First-principles data

In the lab, bulk Ta2O5 (Amm2) shows a band gap of 4.0 eV (powder, diffuse reflectance). HSE06@PBE predicts that Ta2O5(010) in Cmmm (slab thickness = 13.1 Å) has a computed lowest direct bandgap of 3.860 eV.
vdW-DF-cx predicts that a (111) slab of awaruite (Ni3Fe) (slab thickness = 6.1 Å) has a density of states within about 0.2 eV of the Fermi energy of 0.956 states/eV per atom, a spin polarisation of the electronic states near the Fermi level of -68.08 % and a maximum local spin moment of 3.041 Bohr magnetons.
DFT (PBEsol) gives Rh3Si2(0001) in P-3m1 (slab thickness = 20.2 Å) a nearest-neighbor distance averaged over all atoms of 2.399 angstrom, a z_max − z_min of the slab's atomic positions of 18.25 angstrom and a minimum interatomic distance of 2.349 angstrom.
DFT (PBEsol) predicts that the (10-10) surface of MgZnO2 in R-3m (5.2 Å film) has a nearest-neighbor distance averaged over all atoms of 1.916 angstrom, a z_max − z_min of the slab's atomic positions of 6.137 angstrom and a minimum interatomic distance of 1.755 angstrom.
vdW-DF predicts that NbMoWS6 in P1 (remark: doubtful: it includes the strain energy of another functional's geometry) has a formation energy of -0.99 eV/atom.
DFT (PBE) gives the neutral point defect V_N (site 4 of 8) in ordered Si0.5Ge2.5N4 in Pm (28-atom simulation cell, with respect to the elemental phases) a defect formation energy of 2.34 eV.
Measurements on bulk HfSiO4 (amorphous) find a band gap of 6.0 eV. PW91 predicts that a (110) slab of hafnon (HfSiO4) (slab thickness = 9.3 Å) has a computed VBM–CBM gap of 4.53 eV.
In experiments on ZrO2 (monoclinic, P21/c), the mean surface energy is 3.4 J/m² (surface enthalpy, anhydrous surface, averaged over facets, calorimetry on nanoparticles). PET-MAD-S 1.6 (machine-learned potential) gives the (010) surface of monoclinic ZrO2 in P21/c (7.8 Å film) a surface energy of 2.56 J/m2.
DFT (PBE) predicts that ordered Sc0.6Al0.4N in I4/mmm has a computed largest energy gap near the Fermi level of 0.287 eV and a computed highest occupied to lowest unoccupied eigenvalue gap of 0.287 eV.
DFT (PBE) predicts that BaS2(010) in C2/c (slab thickness = 7.2 Å) has a surface energy of 0.60 J/m2.
PBE+D3 predicts that Si2CGe in Pmc21 has a density of states within about 0.2 eV of the Fermi energy of 0.089 states/eV per atom.
DFT (PBEsol) predicts that ordered Mg0.5Cd0.5O in P3m1 has a me* of 0.19 m_e.
DFT (PBEsol) gives ordered AlP0.5As0.5(11-20) in R3m (slab thickness = 9.9 Å) a computed VBM–CBM gap of 0.82 eV.
vdW-DF-C09 gives Sr2TiSnO6 in P4/mmm (remark: doubtful) an orientationally averaged effective hole mass (harmonic average) of 1.121 m_e.
DFT (PBE) predicts that the (010) surface of Nb3CN2 in Immm (8.8 Å film) has an electron work function of 3.29 eV.
DFT-LDA predicts that a sheet of In3Ga3Se4Te2 in Cm (1 layer) (remark: doubtful) has an EA of 4.39 eV.
DFT-LDA gives a two-dimensional structure of Ge2BiSb3Te8 in Pm (1-layer-thick film) (remark: doubtful: the gap is so narrow that the bands may be inverted) an orientationally averaged effective hole mass (harmonic average) of 0.342 m_e.
In experiments on LiNbO3 (R3c), the electron affinity is 1.5 eV. HSE06@PBE predicts that ferroelectric LiNbO3(11-20) in R3c (slab thickness = 7.8 Å) has an EA of 3.42 eV.
mBJ predicts that Cu substituting for Mg in MgO in Fm-3m (1 in 27) has a total magnetization of the cell of 1 Bohr magnetons and a maximum local spin moment of 0.748 Bohr magnetons.
DFT (PBE) gives PdCuIn4 in I422 a density of states within about 0.4 eV of the Fermi energy of 0.410 states/eV per atom.
DFT (PBE) predicts that the (111) surface of vacancy-ordered double perovskite Cs2SnCl6 in Fm-3m (6.2 Å film) has an ionization potential (IP) of 6.84 eV.
optB88-vdW predicts that the neutral point defect Cu_i in ordered MoS0.25Te1.75 in P3m1 (36-site supercell) (remark: doubtful) has a total magnetization of the cell of 0.002 Bohr magnetons and a maximum local spin moment of 0.002 Bohr magnetons.
PET-OMat-S (machine-learned potential) predicts that CoNiCu in I4mm has a volume per atom of 11.1 Å³/atom.
DFT (PBE) predicts that the (110) surface of InBi in F-43m (9.7 Å film) has a surface energy of 0.25 J/m2.
r2SCAN meta-GGA gives SrAlSi(11-20) in P-6m2 (slab thickness = 6.4 Å) a nearest-neighbor distance averaged over all atoms of 2.709 angstrom, a z_max − z_min of the slab's atomic positions of 4.585 angstrom and a minimum interatomic distance of 2.404 angstrom.
r2SCAN meta-GGA predicts that Ga substituting for Ge (site 3 of 9) in SnGe3 in P3m1 (1 in 27) has a substitution energy E_sub of -0.12 eV.
DFT (PBEsol) gives a sheet of AsNbS4 in Cm (2 layers) (remark: doubtful) a density of states within about 0.2 eV of the Fermi energy of 0.159 states/eV per atom.
rev-vdW-DF2 gives PtSeTe(11-20) in P3m1 (slab thickness = 9.8 Å) an electron work function of 4.83 eV.
PBE+D3(BJ) gives the point defect Al_Cu in CuBr2 in C2/m (16.7% Al doping, -0.8% biaxial strain in the (001) plane) (remark: doubtful: the average over energy may be far from the value at the Fermi level itself, and can even change the other way) a density of states within about 0.4 eV of the Fermi energy of 0.614 states/eV per atom.
DFT (PBEsol) predicts that Ga2NP(11-20) in P3m1 (slab thickness = 5.3 Å) has an ionization potential (IP) of 5.42 eV.
DFT (PBE) predicts that SrCaScRuO6 in R3 (remark: doubtful: the gap is so narrow that the bands may be crossed or inverted) has a computed VBM–CBM gap of 0.12 eV.
PBE+D3(BJ) gives HfTiS2Se2 in P2/m a density of states within about 0.4 eV of the Fermi energy of 0.211 states/eV per atom.